Compound & Symmetry & Case & Functional & Calculated E$_{gap}$ [eV] & measured \\
\hline
PdTe$_2$ & Pa$\bar{3}$ & at 2 gigapascals & LDA (VWN) & 0.0 & PdTe2 (C6, P-3m1) at ambient pressure: band gap = 0 eV (a metal, no gap) \\
ordered Ga$_{0.25}$Al$_{0.75}$N & Cm & chemically ordered, Cm & HSE06@PBE & 4.9 & Ga0.25Al0.75N (alloy, P63mc): band gap = 5.2 eV (film, doped, 295 K, photoluminescence) \\